Calculated properties

Calculations on Ga2AlAs3 (Imm2) (+3% uniaxial strain along [010]) with GGA-PBEsol yield a maximum distance from As to its first-shell neighbors of 2.491 Å and an avg. transverse strain εT of -0.751 %.

With rSCAN, we obtain for a two-dimensional crystal of FeGa2S4 (remark: not the ground state) a conduction band minimum below the vacuum level of 3.99 eV.

Calculations on Rb2SnBr6 (Fm-3m) (on the lattice of Rb2SnI6) with HSE06@PBE yield a calculated energy gap of 2.72 eV.

Calculations on MnFePtNi (P4mm) with r²SCAN (remark: not the ground state) yield a volume of 13.4 Å3/atom.

Calculations on cubic SrSnO3 with DFT-LDA yield a volume of 13.1 Å3/atom. When SrSnO3 (Pnma) is measured, the volume is 13.13 Å³/atom (diffraction).

Calculations on ZnCd3S4 (P-43m) with Stillinger-Weber (force field) yield a G_VRH of 38.56 GPa, a Hill-averaged Young's modulus of 96.48 GPa, an elastic modulus C11 of 107.7 GPa, an elastic modulus C12 of 43.07 GPa, an elastic modulus C44 of 43.40 GPa and a Poisson's ratio from the Hill-averaged bulk and shear moduli of 0.251.

Calculations on Ag3Cu3Sn2 (Pm) (-1.5% biaxial strain in the (001) plane) with GGA-PBEsol yield an a-axis length of 4.995 Å, a unit cell dimension b of 4.451 Å, a unit cell dimension c of 5.713 Å, a volumetric mass density of 9.830 g cm⁻³, a mean NN distance of 2.728 Å and a shortest bond length from Sn to its first coordination sphere of 2.729 Å.

Calculations on VSi (Cmmm) with DFT-LDA yield a volume of 12.4 Å3/atom.

With GGA-PBEsol, we obtain for CrS2 (Fd-3m) (no spin) a DOS within ~0.4 eV of EF of 0.934 states/eV per atom and a total energy with respect to the ferromagnetically initialized calculation of 208.0 meV per Cr atom.

Calculations on CdGeSb2Te5 (P3m1) (+2% biaxial strain in the (0001) plane, other dimensions held) with DFT-LDA yield a calculated minimum direct band gap of 0.338 eV.

With r²SCAN+D3(BJ), we obtain for GeHg2SnO5 (P3m1) an a-axis length of 3.054 Å, a unit cell dimension c of 16.17 Å, a volumetric mass density of 8.549 g cm⁻³, a mean NN distance of 2.148 Å, a shortest bond length from O to its first coordination sphere of 1.976 Å and a maximum distance from O to its first-shell neighbors of 2.415 Å.

Calculations on BaMnO3 (P63mc) with GGA-PBE (remark: doubtful: it includes the strain energy of another functional's geometry) yield a formation enthalpy of -2.29 eV atom⁻¹.

With BLYP, we obtain for InGaScAlO6 (Cm) (+1.2% biaxial strain in the (001) plane) a volume of 12.9 Å3/atom.

With DFT-LDA, we obtain for Mo3ReS8 (P-6m2) (at 2 GPa) a calculated energy gap of 0.00 eV.

With DFT-LDA, we obtain for Cd3ZnSe4 (Pm) (+0.8% uniaxial strain along [100]) an average electron effective mass of 0.05 mₑ.

With DFT-LDA, we obtain for BN (Fmm2) (+0.75% biaxial strain in the (010) plane) a lowest zone-center optical phonon frequency (negative if imaginary) of 758.5 cm^-1.

Calculations on Sc3InN4 (P-43m) with GW (G₀W₀@PBEsol) yield a calculated energy gap of 2.94 eV.

With GGA-PBE, we obtain for ZrTiInN (P-6m2) (-1.5% biaxial strain in the (0001) plane) a DOS within ~0.2 eV of EF of 0.468 states/eV per atom, a total energy per atom referenced to zero strain of 5.669 meV atom⁻¹ and an average of the two in-plane principal stresses (tension taken as positive) of -4.008 GPa.

With GGA-PBEsol, we obtain for TaW6 (C2/m) (-1.2% biaxial strain in the (001) plane) a total energy per atom referenced to zero strain of 8.131 meV atom⁻¹ and an average of the two in-plane principal stresses (tension taken as positive) of -6.926 GPa.

Calculations on CeIr5 (P6/mmm) with WC yield a DOS within ~0.2 eV of EF of 1.240 states/eV per atom.

With MACE-MPA-0 (machine-learned potential), we obtain for TaSiC2 (P63mc) a volume of 12.5 Å3/atom.

With DFT-LDA, we obtain for a two-dimensional crystal of BiInSe3 a work function Φ of 6.03 eV.

With GGA-PBE, we obtain for ScNbFe4 (P-6m2) (at 7.5 GPa) a volume of 13.0 Å3/atom.

Calculations on Sn4Ge4Te9S3 (P1) (-1.5% uniaxial strain along [100]) with rVV10 yield a total energy per atom referenced to zero strain of 0.876 meV atom⁻¹ and a uniaxial stress (tension positive) of -0.586 GPa.